Calculations on orthorhombic HLiO$_{3}$Zn$_{2}$ (#36) with r²SCAN+D4 yield a modulus of rigidity of 29 GPa and a Young's modulus of 79 GPa.
Calculations on trigonal N$_{3}$O$_{3}$Rb$_{2}$Zr$_{4}$ (#156) with r²SCAN yield a modulus of rigidity of 78 GPa and a Young's modulus of 197 GPa.
Calculations on phenakite-type beryllium phosphorus nitride with r²SCAN+rVV10 yield a modulus of rigidity of 148 GPa and a Young's modulus of 369 GPa.
Calculations on orthorhombic Ce$_{2}$O$_{9}$Sr$_{6}$ (#63) with r²SCAN yield a modulus of rigidity of 33 GPa and a Young's modulus of 90 GPa.
Calculations on V5O12 (Pmmn) with r²SCAN yield a modulus of rigidity of 34 GPa and a Young's modulus of 86 GPa.
Calculations on hexagonal Al$_{9}$BaRu$_{2}$ (#191) with r²SCAN yield a modulus of rigidity of 44 GPa and a Young's modulus of 112 GPa.
Calculations on rhombohedral I$_{3}$KP$_{2}$Sr$_{4}$ (#166) with r²SCAN yield a modulus of rigidity of 17 GPa and a Young's modulus of 43 GPa.
Calculations on orthorhombic Li$_{6}$MgTe$_{4}$ (#63) with r²SCAN yield a modulus of rigidity of 17 GPa and a Young's modulus of 41 GPa.
With r²SCAN, we obtain for monoclinic Nd$_{8}$O$_{9}$Se$_{3}$ (#11) a modulus of rigidity of 50 GPa and a Young's modulus of 126 GPa.
Calculations on tetragonal CoNdSi (#129) with GGA-PBEsol yield a modulus of rigidity of 40 GPa and a Young's modulus of 102 GPa.
With r²SCAN, we obtain for tetragonal Al$_{2}$MoO$_{6}$ (#136) a modulus of rigidity of 136 GPa and a Young's modulus of 341 GPa.
Calculations on rhombohedral MoP$_{4}$Si$_{2}$ (#160) with r²SCAN yield a modulus of rigidity of 30 GPa and a Young's modulus of 72 GPa.
With r²SCAN, we obtain for orthorhombic CaMgSn (#62) a modulus of rigidity of 34 GPa and a Young's modulus of 82 GPa.
Calculations on cubic AsNiZn (#215) with r²SCAN yield a modulus of rigidity of 49 GPa and a Young's modulus of 130 GPa.
With r²SCAN, we obtain for trigonal O$_{6}$Sn$_{2}$Zr (#162) a modulus of rigidity of 102 GPa and a Young's modulus of 261 GPa.
With r²SCAN, we obtain for Ca4Ga2PaTaO12 (P-1) a modulus of rigidity of 76 GPa and a Young's modulus of 198 GPa.
With r²SCAN, we obtain for GdTiTaO6 (P21/c) a modulus of rigidity of 81 GPa and a Young's modulus of 210 GPa.
With r²SCAN+rVV10, we obtain for tetragonal BeCu$_{2}$SiTe$_{4}$ (#82) a modulus of rigidity of 33 GPa and a Young's modulus of 84 GPa.
With r²SCAN, we obtain for trigonal Mg$_{3}$N$_{3}$Y (#162) a modulus of rigidity of 84 GPa and a Young's modulus of 205 GPa.
With r²SCAN, we obtain for trigonal As$_{2}$O$_{6}$Sr (#162) a modulus of rigidity of 66 GPa and a Young's modulus of 168 GPa.
Calculations on triclinic SiTe$_{3}$Y (#2) with r²SCAN yield a modulus of rigidity of 10 GPa and a Young's modulus of 24 GPa.
Calculations on tetragonal GeIn$_{4}$S$_{3}$ (#139) with r²SCAN yield a modulus of rigidity of 34 GPa and a Young's modulus of 88 GPa.
Calculations on Pt4Sn (P4/m) with r²SCAN yield a modulus of rigidity of 55 GPa and a Young's modulus of 152 GPa.
Calculations on tetragonal La$_{2}$O$_{5}$SSeZr$_{2}$ (#107) with r²SCAN yield a modulus of rigidity of 51 GPa and a Young's modulus of 134 GPa.
Calculations on triclinic Cu$_{16}$Gd$_{7}$O$_{32}$Ta (#1) with r²SCAN+U yield a modulus of rigidity of 62 GPa and a Young's modulus of 164 GPa.
With r²SCAN+rVV10, we obtain for La2Zr2O7 (Fd-3m) a modulus of rigidity of 90 GPa and a Young's modulus of 231 GPa. Experiment gives it a shear modulus of 94.2 GPa (pyrochlore, ceramic, 298 K, fully dense value, ultrasonic pulse-echo) and a Young's modulus of 236.2 GPa (polycrystal, 95.5% dense, pulse-echo).
Calculations on tetragonal Ge$_{5}$Mo$_{3}$ (#118) with r²SCAN yield a modulus of rigidity of 87 GPa and a Young's modulus of 222 GPa.
With r²SCAN, we obtain for cubic CCo$_{2}$Zr$_{4}$ (#227) a modulus of rigidity of 74 GPa and a Young's modulus of 189 GPa.
With r²SCAN, we obtain for MnZn15Ge16As24P8 (P1) a modulus of rigidity of 45 GPa and a Young's modulus of 112 GPa.
Calculations on MgBeSn2As4 (I-4) with r²SCAN+rVV10 yield a modulus of rigidity of 33 GPa and a Young's modulus of 84 GPa.
Calculations on tetragonal Ge$_{4}$Mo$_{7}$NbSi$_{12}$ (#123) with r²SCAN yield a modulus of rigidity of 176 GPa and a Young's modulus of 409 GPa.
Calculations on tetragonal FeGa$_{2}$Mn (#123) with r²SCAN yield a modulus of rigidity of 65 GPa and a Young's modulus of 165 GPa.